Calculated properties

At the vdW-DF3-opt2 level, ZnBr2 (space group I41/acd, #142) shows a computed lowest direct bandgap of 2.88 eV.

According to G0W0@r²SCAN, plus r²SCAN's shift by spin-orbit coupling, KAg11V4O16 (space group Pbca) (on the r2SCAN structure) has a computed lowest direct bandgap of 2.11 eV.

At the HSE06 level, Pb2O3 (space group P21/c, #14) shows a computed lowest direct bandgap of 2.30 eV.

As measured, As2Te3 (C2/m) has a band gap of 1.0 eV (monoclinic, 0 K). At the LAK level, α-As2Te3 (space group C2/m, #12) shows a computed lowest direct bandgap of 0.54 eV.

When ZnCs2Ge3Te8 (P212121) is measured, the band gap is 1.07 eV (orthorhombic). According to G0W0@r²SCAN, ZnCs2Ge3Te8 (space group P212121, #19) (after r2SCAN+rVV10 structural relaxation) has a computed lowest direct bandgap of 1.40 eV.

At the r2SCAN level, Pb2VO8Se2Cl (space group P21, #4) shows a computed lowest direct bandgap of 1.69 eV.

At the HSE06 with spin-orbit coupling level, SnZnCu2S4 (space group I-4, #82) (based on the r2SCAN crystal structure) shows a computed lowest direct bandgap of 1.31 eV.

According to PBE, red bronze Mo3KO9 (space group C2/m, #12) has a computed lowest direct bandgap of 0.71 eV.

In experiments on Si (Fd-3m), the smallest direct gap is 3.35 eV (diamond, 0 K, at zone centre). According to HSE06 with spin-orbit coupling, c-Si (based on the r2SCAN crystal structure) has a computed lowest direct bandgap of 3.27 eV.

According to HSE06+D3, olivine MnLiPO4 (remark: D3 may have made this false) has a computed lowest direct bandgap of 5.58 eV.

At the r²SCANh level, BaSm2ZnO5 (space group Pnma) (remark: 4f levels left out) shows a computed lowest direct bandgap of 4.37 eV.

In the lab, NbBiO4 (P-1) shows a band gap of 3.36 eV (powder, diffuse reflectance). According to HSE06, corrected for spin-orbit coupling, NbBiO4 (space group Pnna, #52) has a computed lowest direct bandgap of 4.30 eV.

In experiments on InGaO3 (β-Ga2O3 type, C2/m), the band gap is 3.3 eV (approximate). At the B3LYP level, hexagonal InGaO3 (space group P63/mmc) (on the r2SCAN structure) shows a computed lowest direct bandgap of 3.81 eV.

According to r²SCANh, TiCu3LiS4 (space group P-43m, #215) (based on the r2SCAN crystal structure) has a computed lowest direct bandgap of 2.83 eV.

According to r2SCAN, ferroselite (FeSe2) has a computed lowest direct bandgap of 1.30 eV.

At the DD-r²SCANH with spin-orbit coupling level, CdBiO2Cl (space group P21/m, #11) (after r2SCAN+rVV10 structural relaxation) shows a computed lowest direct bandgap of 5.03 eV.

As measured, SnGa4Se7 (Pc) has a band gap of 2.55 eV. According to LDA, SnGa4Se7 (space group Pc, #7) has a computed lowest direct bandgap of 1.74 eV.

At the r²SCANh level, CuHgSe2O6 (space group P21/c, #14) (based on the r2SCAN crystal structure) shows a computed lowest direct bandgap of 3.18 eV.

In experiments on LiGaTe2 (I-42d), the band gap is 2.41 eV (chalcopyrite, single crystal, 298 K). According to HSE06 with spin-orbit coupling, chalcopyrite LiGaTe2 (space group I-42d) (on the r2SCAN+rVV10 structure) has a computed lowest direct bandgap of 2.37 eV.

When Sb5O7I (P21/c) is measured, the optical gap is 3.3 eV (2MC, single crystal, 298 K, optical absorption edge). According to r²SCANh, Sb5O7I (space group P21/c, #14) has a computed lowest direct bandgap of 3.73 eV.

When Rh2S3 (Pbcn) is measured, the band gap is 0.8 eV (orthorhombic, thermal gap). At the r²SCANh level, bowieite (Rh2S3) shows a computed lowest direct bandgap of 1.10 eV.

At the G0W0@r²SCAN level, VAgRb2S4 (space group Fddd, #70) (after r2SCAN+rVV10 structural relaxation) shows a computed lowest direct bandgap of 2.85 eV.

Experiment gives HfO2 (P21/c) a smallest direct gap of 5.61 eV (monoclinic, powder, 300 K, diffuse reflectance). At the HSE06 with spin-orbit coupling level, monoclinic HfO2 (space group P21/c) (on the r2SCAN structure) shows a computed lowest direct bandgap of 5.76 eV.

In experiments on TlI (Cmcm), the band gap is 2.8 eV. According to rVV10, CsCl-type TlI (space group Pm-3m) has a computed lowest direct bandgap of 1.89 eV.

When Ga4BaSe7 (Pc) is measured, the band gap is 2.73 eV. According to r²SCAN0, Ga4BaSe7 (space group Pc, #7) (after r2SCAN+rVV10 structural relaxation) has a computed lowest direct bandgap of 3.55 eV.

In experiments on NiO (R-3m), the band gap is 4.0 eV (powder, O K-edge x-ray emission and absorption). According to r²SCAN0, NiO (space group Fm-3m, #225) has a computed lowest direct bandgap of 6.60 eV.

In the lab, GeO2 (P42/mnm) shows a band gap of 4.6 eV (rutile). At the HSE06 level, rutile GeO2 (space group P42/mnm, #136) shows a computed lowest direct bandgap of 3.82 eV.

Experiment gives Nb6K4O17 (Pna21) a band gap of 3.4 eV (layered structure). At the r²SCAN+D4 level, Nb6K4O17 (space group Pna21, #33) shows a computed lowest direct bandgap of 3.32 eV.

Experimentally, KClO4 (Pnma) has a band gap of 6.0 eV (approximate value). At the r²SCAN+D3 level, orthorhombic KClO4 shows a computed lowest direct bandgap of 6.87 eV.

According to HSEsol, In2Ba2Se5 (space group Pbca, #61) has a computed lowest direct bandgap of 2.33 eV.

Measurements on SmTe (Fm-3m) find a band gap of 0.63 eV (cubic, 4f-5d transition). At the PBE0 level, rock-salt SmTe (space group Fm-3m) (4f electrons in the valence, on the r2SCAN+U structure) shows a computed lowest direct bandgap of 1.76 eV.

Measurements on ThOSe (P4/nmm) find a band gap of 1.65 eV (single crystal, single-crystal optical absorption). At the DD-RSH-CAM with spin-orbit coupling level, ThOSe (space group P4/nmm) (on the r2SCAN structure) shows a computed lowest direct bandgap of 1.53 eV.